First-principles data

Q: What does DFT (LDA) give for CaSr₃S₄ (Cmmm) (remark: doubtful: it includes the strain energy of another functional's geometry)?
A: The ΔHf is -2.30 eV/atom.

Q: What does r²SCAN+rVV10 give for MoTaS₂Te₂ (Pm)?
A: The ΔHf is -0.73 eV/atom.

Q: What does MS1 give for Al₃Cu₃Ir₂Co (Fmm2) (remark: doubtful: it includes the strain energy of another functional's geometry)?
A: The ΔHf is -0.39 eV/atom.

Q: What does DFT-PBEsol give for Ni9GeSb2 (P4/mmm)?
A: The ΔHf is -0.22 eV/atom.

Q: What does DFT-PBEsol give for Pd₂Mg (Pnma)?
A: The ΔHf is -0.57 eV/atom.

Task: estimate the MACE-MPA-0 (machine-learned potential) result for β-TaNO (P2₁/c).
Answer: ΔHf -2.05 eV/atom

Task: estimate the MS-PBEl result for PdSrP (P6̄m2) (remark: doubtful: it includes the strain energy of another functional's geometry).
Answer: ΔHf -0.98 eV/atom

Q: What does DFT (LDA) give for cubic titanium disulfide?
A: The ΔHf is -1.45 eV/atom.
When TiS2 (P-3m1) is measured, the formation enthalpy is -407 kJ/mol (powder, thermochemical tables of Kubaschewski et al.).

Q: What does DFT-r2SCAN give for CoZrGe (Pnma)?
A: The ΔHf is -0.67 eV/atom.

Q: What does MACE-MPA-0 (machine-learned potential) give for YLuNi2In4 (Amm2)?
A: The ΔHf is -0.42 eV/atom.

Task: estimate the r²SCAN+D3(BJ)-ATM result for In₄TaTi₅ (P4/mmm) (remark: doubtful: it includes the strain energy of another functional's geometry).
Answer: ΔHf -0.20 eV/atom

Task: estimate the DFT-r2SCAN result for Sr₄CaCdN₂Bi₂ (P4/mmm).
Answer: ΔHf -0.95 eV/atom

Task: estimate the rev-vdW-DF2 result for TlCaSCl (R3m).
Answer: ΔHf -1.72 eV/atom

Task: estimate the DFT-HSE06 result for CsRbC2O2 (Cmcm).
Answer: ΔHf -0.85 eV/atom

Task: estimate the WC result for CZTS (Pmn2₁).
Answer: ΔHf -0.52 eV/atom
Experimentally, Cu2ZnSnS4 (I-4) has a formation enthalpy of -467.6 kJ/mol, or -0.6058 eV/atom.

Task: estimate the DFT-PBEsol result for CaRhNiSi2 (I-4m2).
Answer: ΔHf -0.82 eV/atom